Simulation summary

Within DFT (r2SCAN), BaTaNbF6 (P312, No. 149) is found to have a max. Γ phonon freq. (computed cell) of 510.2 cm-1 and a mixing energy relative to BaTa2F6 and BaNb2F6 in the P-31m structure of -2.578 meV atom⁻¹.

VTa2 (I4/mmm, No. 139) was studied in PET-OMat-S (machine-learned potential), where its volume per atom equals 16.7 Å³/atom.

AgCu2Pt (Ama2, No. 40) was studied in DFT (PBEsol), where its heat of formation equals 0.01 eV atom⁻¹.

In6WO12 (R-3, No. 148) was studied in r²SCAN+D3(BJ)-ATM (remark: without LO-TO splitting), where its ω_max(Γ) equals 823 cm-1.

Within optB88-vdW, SrTiN2 (I-42d) is found to have a bulk elastic modulus of 100 GPa.

L12 Fe3Ga (Pm-3m, No. 221) was studied in PBEsol+SOC, where its density of states N(E) averaged over approximately EF ± 0.4 eV equals 0.696 states/eV per atom, its largest on-site spin moment equals 2.345 Bohr magnetons and its largest orbital moment magnitude on any atom equals 0.063 Bohr magnetons. In the lab, Fe3Ga (Fm-3m) shows an ordered moment of 2.18 μB (for Fe, 298 K, site D).

Within DFT (PBEsol), MgAg2Cu (I4/mmm, No. 139) (-1.2% biaxial strain parallel to (110)) is found to have a calculated E_gap of 0.00 eV.

Within PET-OMAD-S (machine-learned potential), AlSnS2 (R-3m, No. 166) (remark: without LO-TO splitting) is found to have an ω_max(Γ) of 416 cm-1.

NiCu2Al (I4/mmm, No. 139) was studied in DFT (r2SCAN), where its phonon contribution to the basal-plane electrical resistivity at 300 K equals 6.218 μΩ cm, its phonon contribution to the c-axis resistivity at 300 K equals 6.606 μΩ cm, its λep equals 0.276 and its electron mean free path λ (300 K) equals 12.57 nm.

manganese metal (Fm-3m, No. 225) was studied in LAK, where its density of states N(E) averaged over approximately EF ± 0.4 eV equals 1.268 states/eV per atom.

Within r²SCAN0, Ba4SbBiO (I4mm, No. 107) is found to have a calculated E_gap of 2.05 eV.

Ta3Nb2CN4 (P3m1) was studied in DFT (r2SCAN), where its volume per atom equals 10.9 Å³/atom.

Within r²SCAN-L, CaBiAlO4 (C2/m, No. 12) is found to have a calculated E_gap of 3.59 eV.

Ti2PtN (R-3m, No. 166) was studied in DFT (LDA) (remark: doubtful: it includes the strain energy of another functional's geometry), where its heat of formation equals -1.51 eV atom⁻¹.

platinum(IV) sulfide (R-3m, No. 166) (-3.6% biaxial strain parallel to (0001)) was studied in MACE-MPA-0+D3(BJ) (machine-learned potential), where its volume per atom equals 18.6 Å³/atom. As measured, unstrained PtS2 (P-3m1) has a volume of 18.26 Å³/atom (diffraction).

Within DFT (r2SCAN), In3Zn2Sn (P4/mmm, No. 123) (same cell size and shape as Mg3Zn2Sn) is found to have a mean nearest-neighbour distance of 2.894 Å and an average first-shell bond length around the In site of 2.845 Å.

Within hybrid DFT (HSE06), Mo5W (P4/mmm, No. 123) (remark: doubtful) is found to have a density of states N(E) averaged over approximately EF ± 0.2 eV of 0.442 states/eV per atom.

AuGeSb (P2_13, No. 198) was studied in TPSS (remark: doubtful), where its density of states N(E) averaged over approximately EF ± 0.4 eV equals 0.388 states/eV per atom.

Within r²SCAN+D3(BJ), MgScWO4 (Imma, No. 74) is found to have a calculated E_gap of 0.00 eV.

GeSi7C2 (R3m, No. 160) (2 GPa) was studied in DFT (r2SCAN), where its a equals 3.548 Å, its c-axis lattice parameter equals 44.35 Å, its mass density equals 3.021 g/cc, its mean nearest-neighbour distance equals 2.112 Å, its min. C–1NN distance equals 1.892 Å and its distance from carbon to the furthest atom in its first coordination sphere equals 2.136 Å.

Within DFT (r2SCAN), zirconium oxide (P4_2/nmc, No. 137) ([100] axis strained uniaxially by +1%) is found to have a volume per atom of 11.3 Å³/atom. When unstrained ZrO2 (P42/nmc) is measured, the volume is 11.13 Å³/atom (diffraction).

Within MACE-MPA-0 (machine-learned potential), tetragonal TmAgTe2 is found to have a heat of formation of -0.92 eV atom⁻¹.

Within DFT (PBEsol), Mg2AlGa3O8 (R-3m, No. 166) is found to have a calculated minimum direct energy gap of 3.496 eV.

AgBSnO4 (I-4, No. 82) was studied in MACE-MPA-0 (machine-learned potential), where its lowest ω_opt(Γ) (< 0 if imaginary) equals 50.45 cm-1.